How well do first-principles methods describe hexagonal Rb3Sb (P63/mmc)?

Lattice constant c. Calculations give 11.13 Å with PBEsol and 11.25 Å with r2SCAN. In the lab it is 11.17 Å (Na3As type) and 11.18 Å (powder, X-ray diffraction).

Lattice constant a. Calculations give 6.288 Å with PBEsol and 6.37 Å with r2SCAN. Experiment gives 6.283 Å (Na3As type).